formula & symmetry & case & functional & remark & highest-frequency Γ mode without LO–TO splitting [cm^-1] & experimental value \\
\hline
LiO2 & P2_1/c, monoclinic & - & PET-MAD-S 1.6 (machine-learned potential) & without LO-TO splitting & 1206 & - \\
Ti2Mo2C3 & I4/mmm & - & PET-OMat-S (machine-learned potential) & without LO-TO splitting & 754 & - \\
Sn3TeSe5 & R3, rhombohedral & - & rVV10 & doubtful: it relaxed to a cell whose proportions differ from the given one's by over 8%; without LO-TO splitting & 206 & - \\
AgCaAsO4 & Cmcm, orthorhombic & - & PBEsol & without LO-TO splitting & 820 & - \\
AuSnBi & F-43m & - & HSE06 & without LO-TO splitting & 91 & - \\
Ga2Pd2Ge & P-3m1, trigonal & - & HSE06 & without LO-TO splitting & 216 & - \\
Cu2YCaGe2 & P-3m1, trigonal & - & SG4 & without LO-TO splitting & 231 & - \\
ZrCoAs & F-43m & -2.4% biaxial strain in the (001) plane & r2SCAN & without LO-TO splitting & 273 & - \\
Ti4C2PSe & P-6m2, hexagonal & - & MACE-MPA-0 (machine-learned potential) & without LO-TO splitting & 498 & - \\
ScFrS2 & P6_3/mmc, hexagonal & keeping the FrScSe2 lattice & r2SCAN & without LO-TO splitting & 320 & - \\
Ta5Sc & Cmmm, orthorhombic & - & r2SCAN & without LO-TO splitting & 230 & - \\
rock salt InAs & Fm-3m, cubic & - & GFN1-xTB (tight binding) & without LO-TO splitting & 208 & InAs (F-43m): highest zone-centre phonon = 221.8 cm⁻¹ (polycrystal, 295 K, micro-Raman) \\
AgSr2O2I & R-3m, rhombohedral & - & PET-MAD-S 1.6 (machine-learned potential) & without LO-TO splitting & 535 & - \\
tetrarooseveltite (BiAsO4) & - & - & PBEsol & without LO-TO splitting & 777 & - \\
Zr4MoAl3 & I4/mmm & - & PBEsol & doubtful: it relaxed to a cell whose proportions differ from the given one's by over 8%; without LO-TO splitting & 334 & - \\
NiMn2Cr & Fm-3m, cubic & ε_biax = +2.4% in the (001) plane & MEAM (force field) & without LO-TO splitting & 262 & - \\
2H-Au & - & - & vdW-DF-C09 & without LO-TO splitting & 165 & - \\
RbVCl6 & R-3 & - & PBEsol & without LO-TO splitting & 343 & - \\
Bi4O7 & P-1 & +3% biaxial strain in the (100) plane & r2SCAN & without LO-TO splitting & 630 & - \\
GaGeP & P3m1, trigonal & +3% [0001]/[11-20] shear strain & PBEsol & without LO-TO splitting & 369 & - \\
YCuTe2 & R3m, rhombohedral & - & HSE06 & without LO-TO splitting & 226 & - \\
half-Heusler CdLiAs & - & - & PET-OMAD-S (machine-learned potential) & without LO-TO splitting & 258 & - \\
AlIn4As5 & I-4m2, tetragonal & - & PET-OMat-S (machine-learned potential) & without LO-TO splitting & 330 & - \\
InAgRbF6 & C2, monoclinic & - & HSE06 & without LO-TO splitting & 496 & - \\